According to HSE06, Ta2Co3NiSi4 (C222) (remark: doubtful: the cell isn't fully relaxed) has a density of states within about 0.2 eV of the Fermi level of 0.163 states/eV per atom, a spin polarisation near the Fermi level of 16.06 % and a largest spin moment on one atom of 1.314 μB.

At the r2SCAN level, tetragonal CoPt2 (I4/mmm) ((001) in-plane biaxial strain of -1%) shows a density of states within about 0.2 eV of the Fermi level of 0.688 states/eV per atom, a mean Fermi velocity of 5.489 10⁵ m/s, a spin polarisation near the Fermi level of -51.52 % and a largest spin moment on one atom of 2.182 μB.

According to r2SCAN+rVV10, orthorhombic Ge2Se3 (Pnma) (using the Ge2S3 cell parameters) has a computed band gap of 0.0 eV. In the lab, unstrained Ge2Se3 (amorphous) shows an optical gap of 1.8 eV.

According to MS-PBEl, trigonal NbPt2Se6TaTe2 (P3m1) has a density of states within about 0.4 eV of the Fermi level of 0.330 states/eV per atom.

According to HSE06+D3, monoclinic AgI6Ta (C2/m) has a mean distance from the Ag site to its 6 nearest neighbours of 3.091 Å.

At the rVV10 level, orthorhombic CS2 (Cmce) (remark: without LO-TO splitting) shows a highest zone-center phonon frequency of 1508 cm-1. In experiments on it, the highest zone-centre phonon is 1530 cm⁻¹ (ATR infrared).

At the HSE06+D3 level, trigonal Br3FH2Y2 (P3m1) (using the Sc2H2FBr3 cell parameters) shows a computed smallest direct gap of 4.672 eV.

According to PBEsol, LiNbSe3 (R-3) (remark: doubtful) has a mean electronic relative permittivity of 21.16 and a long-wavelength refractive index (mean over directions) of 4.600.

According to HSE06, Ta2PtAl3 (R-3m) has a lowest optical phonon at the zone centre (negative if imaginary) of 91.98 cm⁻¹.

At the PBE0 level, C16H11N3 (P-1) (at 1 GPa) shows a computed smallest direct gap of 3.207 eV.

According to r2SCAN, Cd3STe2 (Imm2) (-3% biaxial strain in the (001) plane) has a lattice constant a of 4.351 Å, a lattice constant b of 13.06 Å, a lattice constant c of 6.552 Å, a density of 5.571 g/cm³, a mean distance to the nearest neighbour of 2.637 Å and a shortest distance from Cd to its first shell of neighbours of 2.541 Å.

At the rev-vdW-DF2 level, rhombohedral In2S5Zn2 (R3m) shows a volume of 22 Å³/atom. When In2S5Zn2 (R3m) is measured, the volume is 22.00 Å³/atom (diffraction).